Simulation summary

MgZnO2 in #187 (biaxially strained by +3% in the (10-10) plane) was studied in DFT-r2SCAN, where its calculated band gap equals 1.82 eV. In experiments on MgZnO2 (alloy, P63mc), the band gap is 4.5 eV (film).
CaZnOS (calcium zinc oxysulfide) in #186 (+0.75% [11-20] uniaxial strain) was studied in r2SCAN+D3(BJ), where its lowest zone-center optical phonon frequency (negative if imaginary) equals 72.47 cm⁻¹, its relative permittivity ε_r (electronic contribution, averaged over directions) equals 4.455 and its polarization-averaged long-wavelength refractive index equals 2.111.
Rb2SrCdCl6 in #225 (using the Cs2SrCdCl6 cell parameters) was studied in LC-ωPBE, where its calculated direct band gap equals 11.11 eV.
Mn2AuGe in #123 was studied in DFT-r2SCAN, where its total magnetic moment per atom equals 2.06 μB/atom.
Within MACE-MPA-0 (machine-learned potential), V4TiO8 in #12 (remark: not the ground state; without LO-TO splitting) is found to have a highest phonon wavenumber at q = 0 (without LO–TO splitting) of 623 cm⁻¹.
Within DFT-PBEsol, NaRuO3 in #167 is found to have a unit-cell parameter a of 5.333 Å, a lattice constant c of 12.98 Å, a mass density of 5.361 g/cm^3 and a mean nearest-neighbour distance of 1.992 Å.
Within DFT-PBEsol, Mg2SnGeAs4 in #82 (using the Cd2SnGeAs4 cell parameters) is found to have a lowest zone-center optical phonon frequency (negative if imaginary) of 61.61 cm⁻¹.
K2AuBrCl3 in #38 was studied in DFT-PBEsol, where its Hill shear modulus equals 7.32 GPa, its E_Hill equals 18.58 GPa, its highest Γ-point phonon frequency of the simulation cell equals 266.7 cm⁻¹, its mixing enthalpy with respect to P4/mmm K2AuBr4 and P4/mmm K2AuCl4 equals 0.120 meV atom⁻¹, its Voigt-Reuss-Hill Poisson ratio ν_VRH equals 0.270 and its speed of sound (longitudinal, polycrystalline) equals 2.516 km/s.